First-principles data

[optB88-vdW] Fe₃VTa₂ (space group P6₃/mmc): net magnetic moment = 0.6 μB/atom
[r²SCAN] PtNiFe₆N₂ (space group P4/mmm), P4/mmm order with 67% unlike pairs: net magnetic moment = 1.8 μB/atom
[HSE06] GaCo₉Sc₂ (space group P4/mmm): net magnetic moment = 1.2 μB/atom
[mTASK] MnCu14Al (space group P4/mmm): net magnetic moment = 0.3 μB/atom
[HSEsol] CsKMoOF5 (space group Imm2): net magnetic moment = 0.1 μB/atom
[SCAN] CoNi (space group P4/nmm): net magnetic moment = 1.3 μB/atom; vs lab value: CoNi (alloy, Fm-3m): saturation moment per atom = 1.235 μB (magnetic induction)
[mBEEF] TiTa4Fe5 (space group P4/mmm), +1.2% biaxial strain in the (001) plane (remark: doubtful): net magnetic moment = 0.4 μB/atom
[WC] Fe2Pd (space group P-3m1), on the lattice of Fe2Ni: net magnetic moment = 1.8 μB/atom
[PBEsol] Au₆MnHf (space group C2/m): net magnetic moment = 0.5 μB/atom
[BLYP] IrRb₂Cl₂Br₄ (space group I4/mmm) (remark: doubtful: the smearing may have much effect on the result): net magnetic moment = 0.1 μB/atom
[GAM] RuBa₃O₆ (space group C2/m): net magnetic moment = 0.2 μB/atom
[PBEsol] MnPdNi (space group C2/m): net magnetic moment = 1.5 μB/atom
[r²SCAN] Ca2RuZnO6 (space group I4/m): net magnetic moment = 0.2 μB/atom
[r²SCAN] CuFeO2 (space group P63/mmc), spins up-down-up-down (remark: doubtful: it relaxed to a cell whose proportions differ from the given one's by over 8%): net magnetic moment = 0.0 μB/atom; vs lab value: CuFeO2 (delafossite, rhombohedral, R-3m): saturation moment per atom = 1.25 μB (powder, in a saturating field, 8 K, pulsed-field magnetization)
[LDA+U] CuGdMg₂ (space group I4/mmm): net magnetic moment = 0.0 μB/atom
[LDA] PtV2Ge4 (space group R-3m): net magnetic moment = 0.0 μB/atom
[HLE17] NbBiFe₂O₆ (space group R3): net magnetic moment = 0.8 μB/atom
[r²SCAN] MnZr₃Sc₃Sb₂ (space group P6̄2m), at 1 GPa: net magnetic moment = 0.2 μB/atom
[AM05] FeRh₄La₂Sb₃ (space group P4̄m2): net magnetic moment = 0.3 μB/atom
[rVV10] Ni3In (space group Pm-3m): net magnetic moment = 0.2 μB/atom
[HSE06] TiTa₂HfO₈ (space group P2/m), at 2.5 GPa: net magnetic moment = 0.2 μB/atom
[r²SCAN] CsMnBr3 (space group P63/mmc), +2% biaxial strain in the (0001) plane (remark: not the ground state): net magnetic moment = 1.0 μB/atom
[r2SCAN+D3(BJ)] VTi₂SSe₅ (space group P3m1): net magnetic moment = 0.1 μB/atom
[r²SCAN] Pd₅Co₃ (space group P4/mmm), -3% biaxial strain in the (001) plane: net magnetic moment = 0.9 μB/atom
[HSE06] Gd₃S₂F₄ (space group I4/mmm): net magnetic moment = 2.4 μB/atom
[AM05] MnB₄ (space group Pnnm), +1.5% uniaxial strain along [100]: net magnetic moment = 0.1 μB/atom
[LDA] PdPt₂Co (space group P4/mmm): net magnetic moment = 0.7 μB/atom
[r²SCAN] Al₄CoIr₅ (space group P4/mmm) (remark: doubtful: the run may have ended in a false, metastable or unconverged electronic or spin state): net magnetic moment = 0.3 μB/atom
[HSE06] Fe5Al3 (space group Cmmm), +1.5% uniaxial strain along [001], other dimensions held (remark: doubtful: the cells may be in different spin or electronic states, so their differences needn't come from the stated change): net magnetic moment = 1.6 μB/atom
[LDA] PbRh₂Cr (space group I4/mmm), +2% biaxial strain in the (001) plane: net magnetic moment = 0.0 μB/atom
[PBEsol] Ni₃PdFeTi₃ (space group P4mm), on the lattice of Mn3FePdNi3: net magnetic moment = 0.4 μB/atom
[HSEsol] Al₂PtRh₂IrMn₂ (space group I4̄): net magnetic moment = 1.2 μB/atom